compound & symmetry & system & lab value & theory & remark & result \\
\hline
Ag$_{2}$O$_{3}$ & Fdd2, No. 43 & - & - & LAK & - & theoretical width of the largest electronic gap close to E$_{F}$ 0.768 eV; theoretical HOMO-LUMO energy gap ΔE$_{HL}$ 0.768 eV \\
ZrTiS$_{4}$ & - & Nb at the Zr position (NbZr) in a sheet, 1 out of 6 & - & DFT-HSE06 & - & theoretical width of the largest electronic gap close to E$_{F}$ 0.980 eV; theoretical HOMO-LUMO energy gap ΔE$_{HL}$ 0.000 eV \\
CsKO & C2/m & - & - & DFT-r2SCAN & doubtful: it relaxed to a cell whose proportions differ from the given one's by over 8% & theoretical width of the largest electronic gap close to E$_{F}$ 1.196 eV; theoretical HOMO-LUMO energy gap ΔE$_{HL}$ 1.196 eV \\
LaTiNO$_{2}$ & P1, No. 1 & - & - & DFT (LDA) & - & theoretical width of the largest electronic gap close to E$_{F}$ 1.203 eV; theoretical HOMO-LUMO energy gap ΔE$_{HL}$ 1.203 eV \\
La$_{2}$Zr$_{2}$O$_{7}$ pyrochlore & - & P at the O position (PO) (next to 4 La), 1 out of 28 & - & DFT-HSE06 & - & theoretical width of the largest electronic gap close to E$_{F}$ 2.760 eV; theoretical HOMO-LUMO energy gap ΔE$_{HL}$ 1.474 eV; total magnetic moment per cell 1 Bohr magnetons; largest on-site spin moment 0.336 Bohr magnetons \\
double perovskite LiLa$_{2}$MoO$_{6}$ & - & - & - & HSE03 & - & theoretical width of the largest electronic gap close to E$_{F}$ 2.238 eV; theoretical HOMO-LUMO energy gap ΔE$_{HL}$ 1.369 eV; largest on-site spin moment 0.561 Bohr magnetons \\
Bi$_{5}$SbS$_{4}$Te$_{5}$ & Cm, No. 8 & - & - & HSE06+D3(BJ) & - & theoretical width of the largest electronic gap close to E$_{F}$ 1.158 eV; theoretical HOMO-LUMO energy gap ΔE$_{HL}$ 1.158 eV \\
Hf$_{3}$TiS$_{5}$Se$_{3}$ & - & neutral Se vacancy (VSe) (site 1 of 3) in a sheet, 36 atoms per supercell & - & HISS & doubtful & theoretical width of the largest electronic gap close to E$_{F}$ 1.590 eV; theoretical HOMO-LUMO energy gap ΔE$_{HL}$ 1.590 eV; total magnetic moment per cell 2 Bohr magnetons \\
AlSBr & C2/m, No. 12 & Cd at the Al position (CdAl), 1 out of 12 & - & optB86b-vdW & - & theoretical width of the largest electronic gap close to E$_{F}$ 3.065 eV; theoretical HOMO-LUMO energy gap ΔE$_{HL}$ 0.025 eV \\
GaAlPAs & P3m1, No. 156 & - & - & GW (G₀W₀@r2SCAN) & - & theoretical width of the largest electronic gap close to E$_{F}$ 1.927 eV; theoretical HOMO-LUMO energy gap ΔE$_{HL}$ 1.927 eV \\
paratellurite (TeO$_{2}$) & - & Cu at the Te position (CuTe), 1 out of 16 & TeO2 (P41212): optical gap 3.69 eV (from a Tauc plot for an indirect gap, at room temperature, by diffuse reflectance, on a powder) & DFT-PBEsol & doubtful: the moment doesn't fit the electron count, so bands are partly filled on this k-mesh & theoretical width of the largest electronic gap close to E$_{F}$ 1.875 eV; theoretical HOMO-LUMO energy gap ΔE$_{HL}$ 0.000 eV \\
CaF$_{2}$ & Pnma, No. 62 & Ba at the Ca position (BaCa), dopant: Ba, 12.5% & undoped CaF2 (Fm-3m): band gap 12.6 eV & evGW0@r2SCAN & - & theoretical width of the largest electronic gap close to E$_{F}$ 11.31 eV; theoretical HOMO-LUMO energy gap ΔE$_{HL}$ 11.31 eV \\
α-K$_{2}$ZnBr$_{4}$ & - & neutral K vacancy (VK) (site 2 of 2), 28 atoms per supercell & - & TM & - & theoretical width of the largest electronic gap close to E$_{F}$ 4.053 eV; theoretical HOMO-LUMO energy gap ΔE$_{HL}$ 0.000 eV \\
NaAgIn$_{2}$Te$_{4}$ & I$\bar{4}$2m, No. 121 & - & - & BEEF-vdW & - & theoretical width of the largest electronic gap close to E$_{F}$ 0.350 eV; theoretical HOMO-LUMO energy gap ΔE$_{HL}$ 0.350 eV \\
LaY$_{3}$O$_{6}$ & R3, No. 146 & Sr at the La position (SrLa), 1 out of 4 & - & DFT-HSE06 & - & theoretical width of the largest electronic gap close to E$_{F}$ 5.610 eV; theoretical HOMO-LUMO energy gap ΔE$_{HL}$ 0.000 eV; total magnetic moment per cell 1 Bohr magnetons; largest on-site spin moment 0.129 Bohr magnetons \\
wurtzite GaN & P63mc & Re substituting for Ga, 2.78% Re & undoped GaN (2H, P63mc): band gap 3.39 eV (direct) & DFT-HSE06 & - & theoretical width of the largest electronic gap close to E$_{F}$ 2.481 eV; theoretical HOMO-LUMO energy gap ΔE$_{HL}$ 0.655 eV; total magnetic moment per cell 0.000 Bohr magnetons; largest on-site spin moment 0.002 Bohr magnetons \\
GeBi4Te7 & P-3m1 & Mg substituting for Bi (site 1 of 2), 1 in 12 & undoped GeBi4Te7 (layered, alternating Bi2Te3 quintuple and GeBi2Te4 septuple layers, PbBi4Te7 type, P-3m1): band gap 0.17 eV (single crystal, 23 K, ARPES) & DFT-HSE06 & doubtful: the k-mesh, or the interpolation on it, may be too coarse & theoretical width of the largest electronic gap close to E$_{F}$ 0.929 eV \\
Ga$_{3}$BP$_{4}$ & P$\bar{4}$m2, No. 115 & - & - & GAM & - & theoretical width of the largest electronic gap close to E$_{F}$ 0.921 eV; theoretical HOMO-LUMO energy gap ΔE$_{HL}$ 0.921 eV \\
AcCd$_{2}$BiO$_{6}$ & R3, No. 146 & N at the O position (NO) (site 1 of 2), 1 out of 18 & - & DFT-HSE06 & doubtful & theoretical width of the largest electronic gap close to E$_{F}$ 1.785 eV \\
Gd$_{2}$Zr$_{2}$O$_{7}$ & Fd$\bar{3}$m, No. 227 & F at the O position (FO) (next to 2 Zr), 1 out of 28 & - & HISS & - & theoretical width of the largest electronic gap close to E$_{F}$ 3.425 eV; theoretical HOMO-LUMO energy gap ΔE$_{HL}$ 1.669 eV; total magnetic moment per cell 55 Bohr magnetons; largest on-site spin moment 6.930 Bohr magnetons \\
Hf$_{2}$Pt$_{2}$InSb & Fdd2, No. 43 & neutral In vacancy (VIn), 24 atoms per supercell & - & DFT-r2SCAN & - & theoretical width of the largest electronic gap close to E$_{F}$ 0.623 eV; theoretical HOMO-LUMO energy gap ΔE$_{HL}$ 0.000 eV \\
Cd7S4Se3 & R3m & neutral Cd vacancy (site 3 of 7), 42-atom cell & - & DFT-HSE06 & - & theoretical width of the largest electronic gap close to E$_{F}$ 1.519 eV; theoretical HOMO-LUMO energy gap ΔE$_{HL}$ 0.000 eV \\
BaPbZr2O6 & Cm & N substituting for O (site 2 of 4), 1 in 24 & - & DFT-HSE06 & - & theoretical width of the largest electronic gap close to E$_{F}$ 2.314 eV; theoretical HOMO-LUMO energy gap ΔE$_{HL}$ 1.843 eV; total magnetic moment per cell 1 Bohr magnetons; largest on-site spin moment 0.717 Bohr magnetons \\
ilmenite-type CuVO3 & R-3 & Rh substituting for V, 1 in 8 & - & DFT-PBEsol & - & theoretical width of the largest electronic gap close to E$_{F}$ 0.520 eV; theoretical HOMO-LUMO energy gap ΔE$_{HL}$ 0.000 eV \\
Ga$_{5}$AlAs$_{5}$Sb & Cm, No. 8 & - & - & DFT-PBEsol & - & theoretical width of the largest electronic gap close to E$_{F}$ 0.415 eV; theoretical HOMO-LUMO energy gap ΔE$_{HL}$ 0.415 eV \\
WMoSTe$_{3}$ & P3m1, No. 156 & Br at the S position (BrS) (next to 3 Mo), 1 out of 6 & - & DFT-HSE06 & - & theoretical width of the largest electronic gap close to E$_{F}$ 0.511 eV; theoretical HOMO-LUMO energy gap ΔE$_{HL}$ 0.000 eV \\
PbB$_{2}$ZrO$_{6}$ & R$\bar{3}$, No. 148 & neutral B self-interstitial (B$_{i}$), 30 atoms per supercell & - & HISS & - & theoretical width of the largest electronic gap close to E$_{F}$ 3.501 eV; theoretical HOMO-LUMO energy gap ΔE$_{HL}$ 1.572 eV; total magnetic moment per cell 1 Bohr magnetons; largest on-site spin moment 0.123 Bohr magnetons \\
2H-SiC & P6$_{3}$mc, No. 186 & - & band gap 3.33 eV (2H, indirect, exciton gap) & GW (G₀W₀@HSE06) & - & theoretical width of the largest electronic gap close to E$_{F}$ 3.395 eV; theoretical HOMO-LUMO energy gap ΔE$_{HL}$ 3.395 eV \\
La2MoO6 & I41/acd & Cu substituting for Mo, 1 in 4 & La2MoO6 (I41/acd): optical gap 3.65 eV (at an unstated temperature, by reflection spectroscopy, on a powder) & BEEF-vdW & - & theoretical width of the largest electronic gap close to E$_{F}$ 1.737 eV; theoretical HOMO-LUMO energy gap ΔE$_{HL}$ 0.018 eV \\
Sn$_{6}$GeO$_{8}$ & P6$_{3}$mc, No. 186 & neutral O vacancy (VO) (site 4 of 4), 30 atoms per supercell & - & MS2 & - & theoretical width of the largest electronic gap close to E$_{F}$ 1.660 eV; theoretical HOMO-LUMO energy gap ΔE$_{HL}$ 1.660 eV \\
cristobalite-like GeSe2 & I-42d & Mg substituting for Ge, 10% Mg & undoped GeSe2 (amorphous, glass): optical gap 2.24 eV (approximate) & r2SCANh & doubtful: the cell's symmetry or starting geometry may have kept it from a lower structure & theoretical width of the largest electronic gap close to E$_{F}$ 1.663 eV; theoretical HOMO-LUMO energy gap ΔE$_{HL}$ 0.000 eV; total magnetic moment per cell 0.250 Bohr magnetons; largest on-site spin moment 0.035 Bohr magnetons \\
CuAlBr$_{4}$ & P$\bar{4}$2c, No. 112 & - & optical gap 4.39 eV (powder, diffuse reflectance onset) & DFT-PBEsol & - & theoretical width of the largest electronic gap close to E$_{F}$ 2.194 eV; theoretical HOMO-LUMO energy gap ΔE$_{HL}$ 2.194 eV \\